Computed values

hexagonal AlNaAsH (P6$_3$mc, No. 186), on the lattice of NaAlPH
functional: PET-OMat-S (machine-learned potential)
remark: without LO-TO splitting
highest zone-center phonon frequency: 1642 cm⁻¹

zinc-blende boron phosphide (F$\bar{4}$3m, No. 216)
functional: optB88-vdW
remark: without LO-TO splitting
highest zone-center phonon frequency: 806 cm⁻¹
measured: highest zone-centre phonon = 794 cm⁻¹ (zinc blende, 300 K, Raman scattering)

tetragonal CuBiSeO (P4/nmm, No. 129), at 12 GPa
functional: r2SCAN
remark: without LO-TO splitting
highest zone-center phonon frequency: 470 cm⁻¹

trigonal KLaHgBr$_6$ (potassium lanthanum mercury bromide) (P312, No. 149), at 1 GPa
functional: SevenNet-0 (machine-learned potential)
remark: without LO-TO splitting
highest zone-center phonon frequency: 148 cm⁻¹